Formula; Symmetry; Case; Theory; Remark; Volume [Å³ per atom]; experimental value
SrMg2P2O8; P-3; -; DFT (PBEsol); -; 14; -
IrSbTe; P21/c; -; DFT (r2SCAN); -; 23; -
ZnSnSCl₂; Cmcm; -; rev-vdW-DF2; -; 22; -
NbNiSi; P4/nmm; -; SevenNet-0 (machine-learned potential); -; 14; -
Sr2Pd3MgBi4; P-4m2; -; SevenNet-0 (machine-learned potential); -; 27; -
Fe₆InGe; P4/mmm; -; MACE-MPA-0 (machine-learned potential); -; 13; -
C₁₃H₁₆Ru; P2₁2₁2₁; P = 4 GPa; r²SCAN+D3(BJ); doubtful: the cell isn't fully relaxed; 7; C13H16Ru (P212121) at ambient pressure: volume = 8.90 Å³/atom (150 K, diffraction)
La₄SbP₂Se; P2/m; -; DFT (r2SCAN); -; 30; -
AsSbSeTe₂; R3m; -; SCAN+rVV10; -; 28; -
orthorhombic tridymite (SiO2); C2221; -; non-SCC DFTB (tight binding); -; 14; volume = 15.08 Å³/atom (diffraction)
Mn₂AlB₂ MAB phase; -; biaxially strained by -1.2% in the (001) plane; DFT (PBEsol); -; 9; unstrained Mn2AlB2 (Cmmm): volume = 9.35 Å³/atom (diffraction)
Mo₃B₄; Immm; -; DFT (PBEsol); -; 9; -